Computed values

Ca₃SiO in Imma, Cd_Ca (11-fold site), 1 out of 18 by HSE06 → calculated widest gap near the Fermi level 0.326 eV, calculated gap between filled and empty levels 0.326 eV [experiment: undoped Ca3SiO (Imma): band gap = 0.87 eV (powder, diffuse reflectance)]
ZnSrO₂ in P3₁21, Va_Sr (q = 0), 36-atom host supercell by r2SCAN → mean outward shift of the defect site's first shell of neighbours 0.452 Å, largest shift of a host atom 0.549 Å